{"formula": "Au5PtCa6", "sg": "Cmmm", "xc": "r²SCAN", "mean Bader charge (Ca) [e]": 1.38, "mean Bader charge (Pt) [e]": -1.66, "mean Bader charge (Au) [e]": -1.33}
{"formula": "Cu4NaF8", "sg": "C2/m", "xc": "r²SCAN", "volume [Å³ per atom]": 14.2}
{"formula": "Rb2AsHCl6", "sg": "Cm", "xc": "r²SCAN+rVV10", "mean Bader basin volume (Rb) [Å³]": 28.0, "mean Bader basin volume (As) [Å³]": 14.5, "mean Bader basin volume (H) [Å³]": 2.6, "mean Bader basin volume (Cl) [Å³]": 31.3}
{"formula": "Co2YLaSi4", "sg": "Amm2", "xc": "r²SCAN", "bulk modulus [GPa]": 119}
{"formula": "NaYbSiO4", "sg": "Pnma", "xc": "r²SCAN", "electron density of states mass [m_e]": 19, "effective density of conduction states at 300 K [per cm³]": 2e+21, "distance to the next conduction band of its spin [eV]": 0.00, "distance to the conduction bottom of the other spin [eV]": 3.73, "hole mass [m_e]": 3.7, "hole density of states mass [m_e]": 2.5}
{"formula": "Ni2HgI6", "sg": "P-31m", "xc": "r²SCAN+U+rVV10", "energy above hull [meV/atom]": 31, "density [g/cm³]": 6.17, "formation energy with spin-orbit coupling [eV/atom]": -0.255}
{"formula": "C10H12Br4CoN2", "sg": "P-1", "xc": "r²SCAN+rVV10", "mean Bader charge (N) [e]": -1.35, "mean Bader charge (H) [e]": 0.19, "mean Bader charge (Co) [e]": 1.01, "mean Bader charge (C) [e]": 0.20, "mean Bader charge (Br) [e]": -0.65}
{"formula": "ZrCoP", "sg": "P21/m", "xc": "r²SCAN", "electrons per atom (filled shells, Zr 4d)": 3.3, "band centre from the Fermi level (filled shells, Zr 4d) [eV]": -3.25, "electrons per atom (filled shells, Co 3d)": 8.0, "band centre from the Fermi level (filled shells, Co 3d) [eV]": -1.98, "electrons per atom (filled shells, P 3p)": 3.7, "band centre from the Fermi level (filled shells, P 3p) [eV]": -5.09}
{"formula": "Ga2Ca5Ge5", "sg": "C2/m", "xc": "r²SCAN", "interband ε2 (3 eV)": 13, "interband ε2 (5 eV)": 7.0}
{"formula": "TaS2", "sg": "R-3m", "xc": "r²SCAN+rVV10", "colour CIELAB (L*)": 71, "colour CIELAB (a*)": -3, "colour CIELAB (b*)": 23, "colour CIELAB (C*)": 23}
{"formula": "Sr8AsP5", "sg": "I-4", "xc": "r²SCAN+rVV10", "interband ε2 (0.5 eV)": 23, "interband ε2 (0.75 eV)": 9.8, "interband ε2 (1 eV)": 7.3, "interband ε2 (1.25 eV)": 2.9, "interband ε2 (1.5 eV)": 0.72, "interband ε2 (2 eV)": 0.22}
{"formula": "RbSH·H2O", "sg": "Cmc2_1", "xc": "r²SCAN+rVV10", "field gradient Vzz (Rb) [×10²¹ V/m²]": 1.22, "field gradient's asymmetry (Rb)": 0.87, "quadrupole coupling size (Rb) [MHz]": 3.93, "highest NQR line (Rb) [MHz]": 2.20, "field gradient Vzz (O) [×10²¹ V/m²]": -12.6, "field gradient's asymmetry (O)": 0.82}
{"formula": "3R-Lu2CCl2", "xc": "r²SCAN+rVV10", "mean Bader charge (Lu) [e]": 1.89, "mean Bader charge (C) [e]": -2.27, "mean Bader charge (Cl) [e]": -0.75}
{"formula": "SrMnO2Cl", "sg": "Cmcm", "xc": "r²SCAN+U", "volume [Å³ per atom]": 18.4}
{"formula": "Au4Th3", "sg": "R-3", "xc": "r²SCAN", "resistivity times mean free path along worst axis [×10⁻¹⁶ Ω m²]": 29.4}
{"formula": "Mo3NbTa2", "sg": "P4/mmm", "xc": "r²SCAN", "nearest neighbours (Nb–Mo) [Å]": 2.78, "nearest neighbours (Ta–Mo) [Å]": 2.78}
{"formula": "Cu2Ti3Sc", "sg": "P4mm", "xc": "r²SCAN", "states at the Fermi level per eV per atom of its element (Sc 3d)": 0.94, "states at the Fermi level per eV per atom of its element (Ti 3d)": 0.79, "states at the Fermi level per eV per atom of its element (Cu 3d)": 0.092}
{"formula": "KLi2MoF6", "sg": "C2", "xc": "r²SCAN+U", "theoretical band gap [eV]": 4.49}
{"formula": "gamma-Al4Cu9", "xc": "r²SCAN", "bulk modulus [GPa]": 148}
{"formula": "C8H12N2S4", "sg": "P2_1/c", "xc": "r²SCAN+rVV10", "distance to the next valence band [eV]": 0.00}
{"formula": "La2NiRhB2N2", "sg": "P-4m2", "xc": "r²SCAN", "bulk modulus [GPa]": 168}
{"formula": "In2Cu2O5", "sg": "P2/c", "xc": "r²SCAN", "effective density of valence states at 300 K [per cm³]": 3.7e+20, "distance to the next valence band of its spin [eV]": 0.05, "distance to the valence top of the other spin [eV]": 0.01}
{"formula": "EuSrH2Cl2", "sg": "P4mm", "xc": "r²SCAN", "bulk modulus [GPa]": 44}
{"formula": "Rh3PtNa3O8", "sg": "R-3m", "xc": "r²SCAN", "r2SCAN gap without the coupling [eV]": 1.70}
{"formula": "CuPd3Y3", "sg": "Imm2", "xc": "r²SCAN", "energy of formation [eV per atom]": -0.74}
{"formula": "C22H24N4O4Zn", "sg": "P-1", "xc": "r²SCAN+rVV10", "electron density of states mass [m_e]": 6.8, "effective density of conduction states at 300 K [per cm³]": 4.5e+20, "distance to the next conduction band [eV]": 1.15, "hole density of states mass [m_e]": 19, "effective density of valence states at 300 K [per cm³]": 2e+21, "distance to the next valence band [eV]": 0.16}
{"formula": "Cs2BiWO8P", "sg": "Ibca", "xc": "r²SCAN", "volume [Å³ per atom]": 18.7, "observed": "volume = 18.49 Å³/atom (293 K, diffraction)"}
{"formula": "Y3CeTl4Se8", "sg": "R-3m", "xc": "r²SCAN+rVV10", "net moment [μB per atom]": 0.06}
{"formula": "In3Au3Sr", "sg": "Pmmn", "xc": "r²SCAN", "elastic constant (C11) [GPa]": 110, "elastic constant (C12) [GPa]": 63.2, "elastic constant (C13) [GPa]": 56.0, "elastic constant (C22) [GPa]": 86.5, "elastic constant (C23) [GPa]": 54.1, "elastic constant (C33) [GPa]": 114}
{"formula": "Sn2CuS4", "sg": "Fd-3m", "xc": "r²SCAN", "plasma frequency [eV]": 3.21, "rms Fermi velocity [×10⁵ m/s]": 4.44, "resistivity times mean free path [×10⁻¹⁶ Ω m²]": 22.4}
{"formula": "Fr3B12H12At", "sg": "R-3m", "xc": "HSE06", "theoretical band gap [eV]": 4.75}
{"formula": "BaNdCuO5B", "sg": "P4bm", "xc": "r²SCAN shifted to the HSE06 gap", "remark": "4f levels left out", "onset of direct absorption at 1 per μm [eV]": 3.65, "theoretical onset above band gap [eV]": 0.81, "onset of direct absorption at 10 per μm [eV]": 3.67, "direct absorption at 589 nm [per μm]": 0.00, "efficiency of an ideal solar cell 0.5 μm thick by direct absorption [%]": 0.5}